Simulation summary

Q: What does DFT-PBE give for rhombohedral Li2NbBiO6 (R-3, #148) ((0001) biaxial strain, ε = +0.75%) (remark: without LO-TO splitting)?
A: The top zone-centre optical mode is 715 cm-1.

Task: estimate the PET-OMat-S (machine-learned potential) result for monoclinic Ca3Mg3N4 (P2/m, #10) (remark: without LO-TO splitting).
Answer: top zone-centre optical mode 688 cm-1

Experimentally, LiCl (Fm-3m) has a highest zone-centre phonon of 201 cm⁻¹ (film, far-infrared transmission).
Q: What does PET-MAD-S 1.6 (machine-learned potential) give for B1 LiCl ((001) biaxial strain, ε = -1%) (remark: without LO-TO splitting)?
A: The top zone-centre optical mode is 212 cm-1.

Task: estimate the DFT (LDA) result for GaAlSb2 (P3m1) (+1% uniaxial strain along [1-100]) (remark: without LO-TO splitting).
Answer: top zone-centre optical mode 320 cm-1

Q: What does SevenNet-l3i5 (machine-learned potential) give for rhombohedral AgHfS2 (R3m, #160) (remark: without LO-TO splitting)?
A: The top zone-centre optical mode is 291 cm-1.

Experimentally, NbP (I41md) has a highest zone-centre phonon of 391 cm⁻¹ (single crystal, Raman at room temperature).
Task: estimate the PET-MAD-S 1.6 (machine-learned potential) result for tetragonal NbP (I41md, #109) (remark: without LO-TO splitting).
Answer: top zone-centre optical mode 360 cm-1

Task: estimate the DFT (LDA) result for tetragonal Sb2OSe2 (P4/nmm, #129) (remark: without LO-TO splitting).
Answer: top zone-centre optical mode 416 cm-1

When ZnO (P63mc) is measured, the highest zone-centre phonon is 552 cm⁻¹ (the silent B1 mode, at 10 K, by inelastic neutron scattering, on a single crystal).
Task: estimate the DFT-PBEsol result for ZnO (F-43m) (remark: without LO-TO splitting).
Answer: top zone-centre optical mode 385 cm-1

Q: What does CHGNet 0.3.0 (machine-learned potential) give for tetragonal Ca2TiMoO6 (P4/mmm, #123) (remark: without LO-TO splitting)?
A: The top zone-centre optical mode is 683 cm-1.

Task: estimate the MACE-MPA-0+D3(BJ) (machine-learned potential) result for Sc2YAlO6 (R3) (remark: without LO-TO splitting).
Answer: top zone-centre optical mode 673 cm-1

Task: estimate the r²SCAN+rVV10 result for rhombohedral NiBr2 (R-3m, #166) (+2.4% biaxial strain in (0001), no Poisson relaxation) (remark: without LO-TO splitting).
Answer: top zone-centre optical mode 213 cm-1

Task: estimate the DFT-r2SCAN result for B2 ScAl (Pm-3m, #221) (remark: without LO-TO splitting).
Answer: top zone-centre optical mode 295 cm-1

Measurements on unstrained Ge (4-layer polytype, P63/mmc) find a highest zone-centre phonon of 299 cm⁻¹ (powder, Raman).
Q: What does GFN1-xTB (tight binding) give for hexagonal-diamond Ge ((10-10) biaxial strain, ε = -0.8%) (remark: without LO-TO splitting)?
A: The top zone-centre optical mode is 235 cm-1.

Task: estimate the DFT-PBE result for fluorite-type NiSi2 (remark: without LO-TO splitting).
Answer: top zone-centre optical mode 313 cm-1

Q: What does DFT-PBE give for tetragonal Hf2Si2PCl (P4mm, #99) (remark: without LO-TO splitting)?
A: The top zone-centre optical mode is 322 cm-1.

Q: What does rVV10 give for GeBi4Te7 (P-3m1) (at 2 GPa) (remark: without LO-TO splitting)?
A: The top zone-centre optical mode is 145 cm-1.